Calculated properties

1. Ga3AlSb4 (space group C2221), Sn substituting for Sb (next to 4 Ga), 1 in 16: DFT (r2SCAN) lattice constant a 12.28 Å, lattice constant b 12.28 Å, lattice constant c 6.147 Å, mean distance from the doped site to its 4 nearest neighbours 2.618 Å, change in volume per atom -0.038 %
2. KRuO3 (space group R-3m), iridium replacing ruthenium (Ir_Ru), 1/8 substitution: DFT (r2SCAN) lattice constant a 5.369 Å, lattice constant c 17.10 Å, mean distance from the doped site to its 6 nearest neighbours 1.962 Å, change in volume per atom 0.334 %
3. Ca2Ag5Zn5 (space group Pmmm), yttrium replacing calcium (Y_Ca) (next to 10 Ag and 8 Zn), 1/4 substitution: DFT (r2SCAN) lattice constant a 4.474 Å, lattice constant b 5.303 Å, lattice constant c 9.434 Å, mean distance from the doped site to its 18 nearest neighbours 3.370 Å, change in volume per atom -0.678 %
4. InRhF6 (space group C2/m): HSE06+D3 lattice constant a 5.160 Å, lattice constant b 8.441 Å, lattice constant c 5.125 Å, density 5.067 g/cm³, mean distance to the nearest neighbour 1.985 Å, β of the conventional cell 103.1 °
5. VNiGa (space group P-6m2), aluminum replacing gallium (Al_Ga), 1/12 substitution: DFT-PBEsol lattice constant a 4.063 Å, lattice constant c 2.610 Å, mean distance from the doped site to its 11 nearest neighbours 2.585 Å, change in volume per atom 0.083 %
6. SrZnGa (space group P63/mmc): DFT-PBEsol (remark: doubtful: the k-mesh, or the interpolation on it, may be too coarse) lattice constant a 4.543 Å, lattice constant c 7.950 Å
7. Al5As3Sb2 (space group Cm): hybrid DFT (HSE06) lattice constant a 13.75 Å, lattice constant b 4.152 Å, lattice constant c 10.18 Å, density 3.961 g/cm³, mean distance to the nearest neighbour 2.502 Å, β of the conventional cell 119.5 °
8. TaIr2Cu (space group I4/mmm): DFT (r2SCAN) lattice constant a 4.011 Å, lattice constant c 7.185 Å
9. Sr2SbBr (space group R-3m), tellurium replacing antimony (Te_Sb), 1/7 substitution: DFT (r2SCAN) lattice constant a 4.786 Å, lattice constant c 22.16 Å, mean distance from the doped site to its 6 nearest neighbours 3.314 Å, change in volume per atom -1.241 %
10. NbMoSe3Te (space group P-3m1), Sb substituting for Te, 1 in 6: r2SCAN+rVV10 lattice constant a 3.406 Å, lattice constant c 26.83 Å, mean distance from the doped site to its 3 nearest neighbours 2.952 Å, change in volume per atom -1.027 %
11. W3VS5Se3 (space group Pm): r2SCAN+rVV10 lattice constant a 5.581 Å, lattice constant b 3.223 Å, lattice constant c 12.59 Å
12. Cu4Al (space group P21/m): DFT (r2SCAN) lattice constant a 4.451 Å, lattice constant b 4.183 Å, lattice constant c 6.766 Å, density 7.835 g/cm³, mean distance to the nearest neighbour 2.546 Å, β of the conventional cell 108.9 °
13. cubic SnO2 (space group Pa-3), hydrogen replacing oxygen (H_O), 1/16 substitution: DFT (r2SCAN) lattice constant a 5.133 Å, mean distance from the doped site to its 3 nearest neighbours 2.132 Å, change in volume per atom 1.899 %
14. Mg2SiO4 (space group P-3m1), nickel replacing silicon (Ni_Si), 1/6 substitution: DFT (r2SCAN) lattice constant a 5.945 Å, lattice constant c 4.804 Å, mean distance from the doped site to its 4 nearest neighbours 1.807 Å, change in volume per atom 0.787 %
15. Al2Se3, (110) surface slab, slab thickness of about 7 Å: DFT-PBEsol lattice constant a 5.570 Å, lattice constant b 12.15 Å, mean distance to the nearest neighbour 2.326 Å, height between the outermost atoms 6.316 Å
16. Zn2Al3 (space group P-3m1): DFT (r2SCAN) lattice constant a 2.794 Å, lattice constant c 11.43 Å
17. In3NAsSb (space group Cm): DFT (r2SCAN) lattice constant a 13.85 Å, lattice constant b 4.124 Å, lattice constant c 5.836 Å
18. LiGdS2 (space group R-3m): DFT-PBEsol lattice constant a 3.907 Å, lattice constant c 18.17 Å, density 4.735 g/cm³, mean distance to the nearest neighbour 2.710 Å, mean distance from Gd to its 6 nearest neighbours 2.731 Å
19. WRu4Al3 (space group I4/mmm), Cd substituting for Al (site 1 of 2), 1 in 12: DFT (r2SCAN) lattice constant a 4.279 Å, lattice constant c 12.08 Å, mean distance from the doped site to its 8 nearest neighbours 2.680 Å, change in volume per atom 1.125 %
20. Sr3CaFe4O12 (space group P4/mmm): DFT (r2SCAN) lattice constant a 5.385 Å, lattice constant c 7.614 Å
21. bronze-phase TiO2: DFT-PBEsol lattice constant a 12.16 Å, lattice constant b 3.730 Å, lattice constant c 6.533 Å [experimental value: a = 12.197, b = 3.754, c = 6.535 Å (on the paper's own axes)]
22. CuMnVO4 (space group Cmcm), Ti substituting for V, 1 in 4: DFT (r2SCAN) (remark: not the ground state) lattice constant a 5.810 Å, lattice constant b 8.604 Å, lattice constant c 6.379 Å, mean distance from the doped site to its 4 nearest neighbours 1.834 Å, change in volume per atom -0.372 %
23. Ni2PbPtO6 (space group R3), aluminum replacing lead (Al_Pb), 1/4 substitution: DFT-PBEsol lattice constant a 5.166 Å, lattice constant c 13.79 Å, mean distance from the doped site to its 6 nearest neighbours 2.006 Å, change in volume per atom -3.419 %
24. KNaLaNbO5 (space group P4/nmm): hybrid DFT (HSE06) lattice constant a 5.791 Å, lattice constant c 8.306 Å, density 4.458 g/cm³, mean distance to the nearest neighbour 2.129 Å, shortest distance between two atoms 1.825 Å [experimental value: a = 5.803, c = 8.271 Å (295 K, powder XRD)]